Computed values

| Crystal | Space group | lab value | Functional | Result |
|---|---|---|---|---|
| Bi2CoGaO6 | Cm | - | r²SCAN+U shifted to the HSE06 gap | RI (589 nm, ⊥ bc plane) 2.35; nb(589 nm) 2.40; index of refraction for c-polarized light (589 nm) 2.46 |
| La4NiSn8 | Pmm2 | - | r2SCAN | principal EFG component Vzz at the Ni site 1.47 ×10²¹ V/m²; ηQ(Ni) 0.92; absolute value of the nuclear quadrupole coupling constant of nickel 5.78 MHz; highest NQR transition frequency for Ni 3.27 MHz |
| UBi | R-3m | - | r²SCAN+rVV10 | calculated Eg^SOC 0.00 eV |
| Cu2 Mg1 Sn1 Te4 | Pmn2₁, orthorhombic | - | r²SCAN+rVV10 | effective mass of electrons along the crystallographic a axis 0.35 mₑ; electron effective mass along the c axis 0.41 mₑ; electron effective mass along [010] 0.59 mₑ |
| Al1 O24 P6 Ta3 | R3, rhombohedral | - | r²SCAN shifted to the HSE06 gap | direct optical absorption onset E_onset at 1 μm⁻¹ 5.44 eV; calculated blueshift of the absorption onset from the bandgap 0.09 eV; direct optical absorption onset E_onset at 10 μm⁻¹ 5.54 eV; direct absorption coefficient at 589 nm 0.00 per μm; ideal solar cell efficiency for a 0.5 μm thick absorber with direct absorption only 0.0 % |
| Au1 Ge1 La1 Sr1 | F-43m, cubic | - | r2SCAN | λ at the reflectance dip 680 nm; reflectance at the dip 48 % |
| Na3PaTi2Te6 | C2/m | - | HSE06 | calculated Eg 0.69 eV |
| Cu2ZnSnSe4 | I-42m | Cu2ZnSnSe4 (I-4): band gap 1.05 eV (single crystal, electrolyte electroreflectance), band gap 1.0 eV | HSE06 | calculated minimum direct band gap 0.61 eV; calculated Eg^SOC 0.53 eV; calculated direct band gap with SOC 0.53 eV |